Simulation summary

Crystal & Symmetry & Case & Functional & Remark & Result \\
\hline
Ba16PrAg8Sc7O32 & I4/mmm, #139 & (110)-oriented surface & DFT (r2SCAN) & - & surface energy 0.83 J/m2 \\
Ag3AuCd & P21/m & - & DFT (r2SCAN) & - & shear modulus 28 GPa; Young's modulus 78 GPa \\
Mg$_3$MnTe$_4$ & Pmn2$_1$ & - & r²SCAN+rVV10 & - & density 4.03 g/cm³; energy above competing phases 14 meV/atom; cohesive energy 3.27 eV/atom \\
Y3O4Cl & Cmcm & - & PBEsol ΔSCF, scaled to measurement & - & estimated energy of Ce³⁺'s lowest 4f-5d absorption 3.32 eV \\
MgNiSi3 & Cmmm & - & DFT (r2SCAN) & - & net moment 0.00 μB/atom \\
Y$_5$Pd$_2$Te$_2$ & Cmce & - & DFT (r2SCAN) & - & bulk modulus 63 GPa \\
PbAlO(BO3) & Pnma & - & HSE06 with spin-orbit coupling where it matters, at 300 K & - & density-of-states mass of the electrons in HSE06 3.22 mₑ \\
Nb$_8$Fe & Fmmm & - & DFT (r2SCAN) & - & volume 17.3 Å³/atom \\
SmHf$_2$Rh$_3$ & P4/mmm & - & DFT (PBEsol) & - & mean surface energy of the equilibrium shape 1.57 J/m²; share of the equilibrium shape on its main form of face 30 %; flatness of the equilibrium shape 1.153; elongation of the equilibrium shape 1; sphericity of the equilibrium shape 0.93; formation energy of a 5 nm particle -0.574 eV per atom \\
CaN$_{2}$Nb & R-3m, rhombohedral & - & DFT (PBEsol) & - & energy of formation -1.33 eV/atom \\
olivine-type Er$_2$ZnS$_4$ & - & Ag atom occupying a Zn lattice site (AgZn) & the study of a defect (r²SCAN, against HSE06's band edges, with one trapped carrier's self-interaction removed) & - & defect's formation energy in mid-gap, under the growth that favours it -0.18 eV; defect's formation energy in mid-gap on its cheapest site, under the growth that favours it -0.18 eV \\
HfTeSe & P3m1 & - & rev-vdW-DF2 & - & net moment 0.00 μB/atom \\
lyonsite-type Li$_2$Zn$_2$Mo$_3$O$_{12}$ & - & neutral Zn-site vacancy (VZn) & r²SCAN+U & - & change of the net moment by a vacancy 1.86 μB \\
ZrPtZn(2 1 0) slab & Pnma & - & DFT (r2SCAN) & on (210), O next to Zr, H to Pt and Zr & barrier to splitting adsorbed H2O in r2SCAN 0.33 eV; transition-state energy for splitting H2O in r2SCAN -0.74 eV; energy of H2O's fragments side by side in r2SCAN -2.17 eV \\
Ga$_4$SnSb$_2$Te & I$\bar{4}$ & - & the study of doping limits (r²SCAN+rVV10, against HSE06's band edges) & - & p-type doping limit above the valence-band top 0.08 eV; n-type doping limit below the conduction-band bottom 0.48 eV \\
TaW4 & I4/m & - & DFT (r2SCAN) & - & density 18.73 g/cm³; energy above competing phases 3 meV/atom; cohesive energy 8.05 eV/atom; states at Fermi level 0.35 per eV per atom \\